Benchmark for Zn4(C2O4)(PO4)2·2H2O (P21/c)

Volume: calculated: r2SCAN+rVV10 9.88 Å³/atom | measured: 10.17 Å³/atom (293 K, diffraction)